PET-MAD-S 1.6 (machine-learned potential) predicts that AlSiCN (P3m1, #156) has a V/N of 10.4 Å^3/atom.

DFT (r2SCAN) predicts that Ti2Cd (I4/mmm, #139) (on the lattice of Ti2Zn) (remark: without LO-TO splitting) has a maximum zone-center phonon frequency (no LO-TO splitting) of 331 1/cm.

DFT (PBEsol) gives Na3HF2 (Immm, #71) (+1.6% uniaxial strain along [001]) a calculated band gap of 4.23 eV.

DFT (PBEsol) predicts that InAl2P3 (P3m1, #156) has a V/N of 22.0 Å^3/atom.

DFT (PBEsol) gives KAgRbIrH6 (F-43m, #216) (remark: without LO-TO splitting) a maximum zone-center phonon frequency (no LO-TO splitting) of 2254 1/cm.

MACE-MPA-0 (machine-learned potential) predicts that Zr3GeO8 (P-43m, #215) has an enthalpy of formation of -3.11 eV per atom.

DFT (r2SCAN) predicts that GaB4As5 (Cm, #8) has a calculated smallest direct gap of 0.997 eV.

DFT (r2SCAN) gives Cd3Zn3O2Te4 (Cm, #8) a V/N of 25.7 Å^3/atom.

DFT (r2SCAN) gives BaCaLa2Ir (P4/mmm, #123) a cell length a of 5.671 Å, a unit-cell parameter c of 5.999 Å, a ρ_calc of 5.572 g cm⁻³ and an average distance from each atom to its closest neighbor of 3.103 Å.

DFT-LDA gives ScRuPtSn (I-4m2, #119) a near-Fermi-level density of states (DOS, window half-width ≈ 0.2 eV) of 0.259 states/eV per atom and a mean Fermi speed of 7.475 10⁵ m/s.

r2SCAN+D3(BJ)-ATM gives BaCu2Al (C2/m, #12) (remark: doubtful: the k-mesh, or the interpolation on it, may be too coarse) a near-Fermi-level density of states (DOS, window half-width ≈ 0.4 eV) of 0.576 states/eV per atom.

DD-PBE0 predicts that YHBrI (P6_3mc, #186) has a calculated smallest direct gap of 4.723 eV.

Experiment gives unstrained HfN (Fm-3m) a volume of 11.53 Å³/atom (diffraction). DFT (r2SCAN) predicts that rock-salt HfN (Fm-3m) (+2.4% uniaxial strain along [111]) has a V/N of 11.7 Å^3/atom.

DFT (PBEsol) predicts that AgBa2Br5 (C2/c) has a hole eff. mass (directional harmonic avg.) of 0.859 m_e, a Hill-averaged shear modulus G_H of 8.54 GPa, a Hill-averaged Young's modulus of 23.32 GPa, a Hill-averaged Poisson ratio of 0.366 and a longitudinal sound velocity v_l (polycrystalline) of 2.795 km/s.

LDA+U gives Rb3CuI2 (Immm, #71) (+1.5% biaxial strain in the (001) plane) a V/N of 43.6 Å^3/atom.

hybrid DFT (HSE06) predicts that YCrF6 (Fm-3m, #225) has a calculated band gap of 5.76 eV.

PET-OMAD-S (machine-learned potential) predicts that In2Ga4P3Sb3 (P3m1, #156) has a V/N of 25.9 Å^3/atom.

r2SCAN+rVV10 predicts that LaCuSi2 (R-3m, #166) has a near-Fermi-level density of states (DOS, window half-width ≈ 0.2 eV) of 0.285 states/eV per atom and a mean Fermi speed of 5.283 10⁵ m/s.

DFT-LDA gives Cd2HgSTe2 (Imm2) an enthalpy of formation of -0.34 eV per atom.

DFT (PBEsol) gives Ga3Al3P2Sb4 (P3m1, #156) (-0.75% uniaxial strain along [11-20]) (remark: without LO-TO splitting) a maximum zone-center phonon frequency (no LO-TO splitting) of 413 1/cm.

DFT (r2SCAN) predicts that L10 CoPt (P4/mmm) has a lowest Γ-point phonon frequency excluding acoustic modes (imaginary reported as negative) of 155.3 1/cm.

DFT (r2SCAN) predicts that BaCaAu4Si4 (Cmmm, #65) has an average distance between Ba and its 16 nearest neighbours of 3.387 Å.

BEEF-vdW predicts that Sc2TeSe3 (Cm, #8) has a V/N of 23.8 Å^3/atom.

SOGGA predicts that AuGaTe2 (I-42d) has a calculated band gap of 0.00 eV.

DFT (PBEsol) predicts that Ge2Si3C2 (R3m, #160) (at 6 GPa) has a near-Fermi-level density of states (DOS, window half-width ≈ 0.4 eV) of 0.186 states/eV per atom.

rVV10 gives Ge3O4 (P2_1/c, #14) (remark: without LO-TO splitting) a maximum zone-center phonon frequency (no LO-TO splitting) of 715 1/cm.

EAM (force field) predicts that Ti2Ag3 (C2/m) has a Hill-averaged shear modulus G_H of 30.65 GPa, a Hill-averaged Young's modulus of 84.20 GPa, a Hill-averaged Poisson ratio of 0.373, a longitudinal sound velocity v_l (polycrystalline) of 4.373 km/s, an isotropic aggregate V_S of 1.966 km/s and a Θ_D (elastic) of 254.0 K.

MS2 predicts that CdAlSbSe (R3m, #160) (-2% biaxial strain in the (0001) plane) has a calculated band gap of 0.89 eV.

DFT (r2SCAN) gives KNaH4N2 (Pm, #6) (remark: doubtful) a hole eff. mass (directional harmonic avg.) of 1.529 m_e.

hybrid DFT (HSE06) gives Zn5S3SeTe (R3m, #160) (+3% biaxial strain in the (10-10) plane, other dimensions held) a calculated band gap of 0.83 eV.

hybrid DFT (HSE06) gives TaAu3 (P4/nmm, #129) an enthalpy of formation of -0.01 eV per atom.

In experiments on CaN6 (Fddd), the formation enthalpy is 3.5 kcal/mol, or 0.0217 eV/atom (298 K). SevenNet-0 (machine-learned potential) predicts that CaN6 (Fddd, #70) has an enthalpy of formation of -0.23 eV per atom.